## tetragonal perovskite TiPbO3, under 15 GPa pressure
LDA results
mean atomic volume: 11 Å³ per atom
lab value: TiPbO3 (P4mm) at ambient pressure: volume = 12.68 Å³/atom (298 K, diffraction)

## cubic Laves phase Al2Ca
vdW-DF-C09 results
mean atomic volume: 21 Å³ per atom
lab value: volume = 21.49 Å³/atom (diffraction)

## Mg2SnSSe2 [I4mm]
r2SCAN results
mean atomic volume: 22 Å³ per atom

## cristobalite-type BPO4 [I-4, No. 82]
r2SCAN results
mean atomic volume: 11 Å³ per atom
lab value: volume = 10.38 Å³/atom (diffraction)

## CsCl-type RhIn [Pm-3m]
LDA results
mean atomic volume: 16 Å³ per atom
lab value: volume = 16.32 Å³/atom (diffraction)

## anti-La2O3-type Mg3Sb2, under 1 GPa pressure
PBEsol results
mean atomic volume: 25 Å³ per atom
lab value: Mg3Sb2 (P-3m1) at ambient pressure: volume = 26.18 Å³/atom (diffraction)

## Al [Fm-3m, No. 225], (111) in-plane biaxial strain of +1.6%
SevenNet-l3i5 (machine-learned potential) results
mean atomic volume: 17 Å³ per atom
lab value: unstrained Al (Fm-3m): volume = 16.60 Å³/atom (diffraction)

## hcp Zn, under 4 GPa pressure
PBEsol results
mean atomic volume: 14 Å³ per atom
lab value: Zn (P63/mmc) at ambient pressure: volume = 15.21 Å³/atom (diffraction)

## marcasite-type OsP2
PBE results
mean atomic volume: 15 Å³ per atom
lab value: volume = 14.64 Å³/atom (diffraction)

## alpha-NiS [P63/mmc], -2.4% uniaxial strain along [1-100]
r2SCAN results
mean atomic volume: 13 Å³ per atom
lab value: unstrained NiS (P63/mmc): volume = 13.60 Å³/atom (diffraction)

## antifluorite Rb2S, [001] axis strained uniaxially by +1.5%
PET-MAD-S 1.6 (machine-learned potential) results
mean atomic volume: 39 Å³ per atom
lab value: unstrained Rb2S (Fm-3m): volume = 37.31 Å³/atom (diffraction)

## BN [F-43m, No. 216], under 2 GPa pressure
PET-MAD-S 1.6 (machine-learned potential) results
mean atomic volume: 6 Å³ per atom
lab value: BN (F-43m) at ambient pressure: volume = 5.91 Å³/atom (diffraction)

## Al2InNAs2 [I-4m2, No. 119], (001) in-plane biaxial strain of +1%
r2SCAN results
mean atomic volume: 19 Å³ per atom

## antifluorite Na2Te
PET-OMAD-S (machine-learned potential) results
mean atomic volume: 32 Å³ per atom
lab value: volume = 32.60 Å³/atom (diffraction)

## aluminum antimonide (AlSb) [F-43m, No. 216], (110) in-plane biaxial strain of -3%
PET-MAD-S 1.6 (machine-learned potential) results
mean atomic volume: 28 Å³ per atom
lab value: unstrained AlSb (F-43m): volume = 28.86 Å³/atom (diffraction)

## lanthanum aluminum oxide (LaAlO3) [P-6m2, No. 187]
LDA results
mean atomic volume: 16 Å³ per atom
lab value: LaAlO3 (Pm-3m): volume = 11.11 Å³/atom (diffraction)